DFT (PBEsol) predicts that Hf2Zr2NbC3N2 (No. 44) has a DOS within ~0.2 eV of EF of 0.275 states/eV per atom.
DFT (PBEsol) gives ScGa2Y3N6 (scandium gallium yttrium nitride) (No. 8) a mean bond length between the Y site and its 4 nearest neighbours of 2.244 angstrom.
DFT (PBE) predicts that AgZnBiS4 (I-4) (at 0.5 GPa) has a cell volume per atom of 25.4 Å3/atom.
WC predicts that cobalt metal (No. 225) has a magnetic moment of 1.66 Bohr magnetons per atom. When it is measured, the saturation moment per atom is 1.7 μB (fcc, approximate value).
PBE+D3(BJ) gives 1T-tin(IV) selenide (shear strain of +4.5% between the [11-20] and [1-100] directions) an average nearest-neighbor distance ⟨dNN⟩ of 2.699 angstrom, a min. Sn–1NN distance of 2.699 angstrom and a maximum first-shell bond length around tin of 2.756 angstrom.
DFT (PBEsol) predicts that Sc5InN6 (P-3m1) (remark: doubtful: the gap is so narrow that the bands may be inverted) has a directional harmonic mean hole mass ⟨1/mh*⟩⁻¹ of 0.371 mₑ.
DFT (PBEsol) predicts that ordered Si0.5Ge0.5 (No. 160) ((0001) plane strained biaxially by -0.5%) has a strain-induced change in total energy of 0.647 meV per atom and a mean in-plane normal stress in the tension-positive convention of -0.979 GPa.
LAK gives intermetallic Li4NiHg2Sn (No. 160) (uniaxial strain ∥ [0001]: -0.8%) a DOS within ~0.2 eV of EF of 0.312 states/eV per atom.
PET-OMAD-S (machine-learned potential) predicts that TiSiC2 (R3m) has an enthalpy of formation of 0.25 eV atom⁻¹.
PBE+D3(BJ) gives HfCl4 (P2/c) (remark: doubtful) a directional harmonic mean hole mass ⟨1/mh*⟩⁻¹ of 1.698 mₑ.
DFT (PBEsol) gives hafnium orthosilicate (No. 3) an enthalpy of formation of -3.10 eV atom⁻¹. Experiment gives HfSiO4 (I41/amd) a formation enthalpy of -2050 kJ/mol (powder, 298 K, drop solution calorimetry).
vdW-DF-cx gives Ti3Se4 (titanium selenide) (No. 12) (remark: doubtful: it includes the strain energy of another functional's geometry) an enthalpy of formation of -1.23 eV atom⁻¹.
DFT (PBE) predicts that TiNbAlC (titanium niobium aluminum carbide) (No. 164) (uniaxial strain ∥ [1-100]: -1.2%) has a strain-induced change in total energy of 1.915 meV per atom and a uniaxial stress (tension positive) of -3.399 GPa.
GFN1-xTB (tight binding) predicts that ordered Ge0.375Si0.625 (No. 38) ((001) plane strained biaxially by +3%) has a frequency of the lowest Γ-point optical mode (negative values denote imaginary frequencies) of 69.12 cm-1.
r2SCAN meta-GGA gives CrCoSeTe (No. 156) a DOS within ~0.2 eV of EF of 0.212 states/eV per atom, a Fermi-surface average of vF of 3.921 10⁵ m/s, a spin polarization P close to the Fermi level of 96.88 % and a largest local magnetic moment (spin contribution) of 3.513 μB.
optB86b-vdW gives NiZnGa2 (P-3m1) a cell volume per atom of 16.0 Å3/atom.
DFT (PBEsol) gives In2AlN3 (indium aluminum nitride) (No. 71) a cell volume per atom of 11.2 Å3/atom.
PET-OMat-S (machine-learned potential) predicts that nickel trialuminide (No. 166) (uniaxial strain ∥ [0001]: +0.75%) has a cell volume per atom of 14.5 Å3/atom.
DFT (PBEsol) gives Pd2Pb3 (P-3m1) a DOS within ~0.2 eV of EF of 0.445 states/eV per atom, a direction-averaged ωp of 6.037 eV, an intraband plasma frequency ωp (E ∥ ab) of 5.960 eV, an intraband plasma frequency ωp (E ∥ c) of 6.188 eV, a ρ × λ (directional average) of 11.95 10⁻¹⁶ Ω m² and a product of resistivity and electron mean free path in the ab plane of 12.10 10⁻¹⁶ Ω m².
revPBE gives Ni2NBr (No. 156) (under an applied pressure of 20 GPa) a DOS within ~0.2 eV of EF of 0.986 states/eV per atom.
DFT (PBEsol) gives YBaCuFeO5 (No. 99) a DOS within ~0.2 eV of EF of 0.213 states/eV per atom, a spin polarization P close to the Fermi level of -11.73 % and a largest local magnetic moment (spin contribution) of 3.558 μB.
r2SCAN meta-GGA gives rock-salt InAs (Fm-3m) a DOS within ~0.2 eV of EF of 0.545 states/eV per atom and a Fermi-surface average of vF of 7.964 10⁵ m/s.
optB88-vdW predicts that platinum ditelluride (No. 164) has an elastic tensor component C33 of 39.17 GPa and an elastic tensor component C44 of 22.00 GPa.
r2SCAN meta-GGA predicts that Th2N2Se (No. 139) (in the Th2N2Te lattice) has a theoretical lowest direct bandgap of 2.401 eV.